crystal	space group	case	theory	remark	theoretical band gap [eV]	experimental value
MoSe<sub>2</sub> (molybdenum(IV) selenide)	-	nanosheet, under an in-plane biaxial strain of +1.5%	hybrid DFT (HSE06)	-	0.0	-
trigonal MoZrHf<sub>2</sub>N<sub>4</sub>	P3m1	P = 7.5 GPa	DFT-PBE	-	0.0	-
rhombohedral SnZn<sub>2</sub>GeO<sub>6</sub>	R3	-	PBE0	-	3.9	-
La2GaAlO6	R-3	-	PBE+D3	-	4.3	-
monoclinic In<sub>3</sub>SbSe<sub>3</sub>Te<sub>3</sub>	Pm	-	HSE03	-	0.0	-
trigonal AlYN<sub>2</sub>	P3m1	ε<sub>biax</sub> = -2.4% in the (0001) plane	DFT (r2SCAN)	-	2.5	-
ZnSn3O4	P4mm	at 1.5 GPa	HSE06@PBE	-	1.2	-
antifluorite dilithium telluride	Fm-3m	P = 4 GPa	HSE06@PBE	-	2.9	-
WSeTe	-	nanosheet	MS2	-	1.5	-
cristobalite-type boron arsenate	-	ε<sub>biax</sub> = -0.75% in the (110) plane	BLYP	-	4.6	-
orthorhombic Hf<sub>2</sub>YLaO<sub>7</sub>	Imma	+1% biaxial strain in (100), no Poisson relaxation	PBE0@PBE	-	6.2	-
trigonal ordered GaP<sub>0.5</sub>As<sub>0.5</sub>	P3m1	-3% biaxial strain in (10-10), no Poisson relaxation	r2SCAN+D3(BJ)	-	1.2	unstrained GaP0.5As0.5 (alloy, F-43m): band gap 2.0 eV (300 K)
wurtzite ZnSe	P63mc	+0.8% uniaxial strain along [0001]	HSE06@PBE	-	2.1	unstrained ZnSe (wurtzite, P63mc): band gap 2.8 eV (300 K, direct)
monoclinic CoPtSi<sub>2</sub>	P2<sub>1</sub>/m	at the lattice parameters of PtPdSi<sub>2</sub>	DFT-PBE	-	0.0	-
tetragonal TaNaSO<sub>2</sub>	P4/mmm	ε<sub>biax</sub> = -2% in the (110) plane	PW91	-	1.2	-
orthorhombic GaAlAsBi	I2<sub>1</sub>2<sub>1</sub>2<sub>1</sub>	at the lattice parameters of GaAlAsSb	DFT-PBEsol	-	0.2	-
monoclinic Cd<sub>2</sub>Pb<sub>8</sub>S<sub>5</sub>Te<sub>5</sub>	Cm	under uniaxial strain of -2% in the [100] direction	HSE06@PBE	-	1.1	-
trigonal Al<sub>3</sub>P<sub>2</sub>As	P3m1	-	GW (G₀W₀@PBE)	-	2.0	-
δ-HAlO<sub>2</sub>	Pmn2<sub>1</sub>	-	PBE0@PBE	-	8.2	-
2H-SiC	P63mc	+2.4% uniaxial strain along [1-100], other dimensions held	HSE06@PBE	-	3.2	unstrained SiC (2H, P63mc): band gap 3.2 eV
orthorhombic MoPAs	Cmc2<sub>1</sub>	+3.6% strain along the [100] axis, no transverse cell relaxation	DFT-PBE	-	0.0	-
rhombohedral RuBiO<sub>3</sub>	R3c	+6.75% [0001]/[1-100] shear strain	DFT-PBEsol	-	0.0	-
tetragonal ordered Sc<sub>0.5</sub>In<sub>0.5</sub>N	P4/mmm	under uniaxial strain of -1% in the [001] direction	HSEsol	-	1.7	-
monoclinic WZrN	Cm	at the lattice parameters of TiWN	DFT-PBEsol	-	0.0	-
orthorhombic Pd<sub>3</sub>TaTi<sub>2</sub>Si<sub>3</sub>	Amm2	+1.5% [010]/[100] shear strain	DFT-PBEsol	-	0.0	-
chalcopyrite magnesium silicon nitride	I-42d	-	PBE0@PBE	-	5.4	MgSiN2 (Pna21): band gap 5.6 eV (X-ray emission and absorption)
trigonal Al<sub>2</sub>ScInN<sub>4</sub>	P3m1	P = 3 GPa	DFT (LDA)	-	1.6	-
orthorhombic ordered Ge<sub>0.25</sub>Si<sub>0.75</sub>	Cmcm	under uniaxial strain of +4.5% in the [001] direction	GFN1-xTB (tight binding)	doubtful: the gap is so narrow that the bands may be crossed or inverted	0.1	-
cubic SnAu<sub>2</sub>Ag	F-43m	at the lattice parameters of AgCu<sub>2</sub>Sn	DFT-PBEsol	-	0.0	-
tetragonal AgNaO	I4/mmm	-	HSE06@PBE	-	2.4	-
SiO2	C2	-	PBE0@PBE	-	8.3	SiO2 (phase not stated): band gap 9.0 eV (300 K)
beta-trisilicon tetranitride	-	P = 10 GPa	DFT-PBE	-	4.3	Si3N4 (c (cubic), Fd-3m) at ambient pressure: band gap 4.8 eV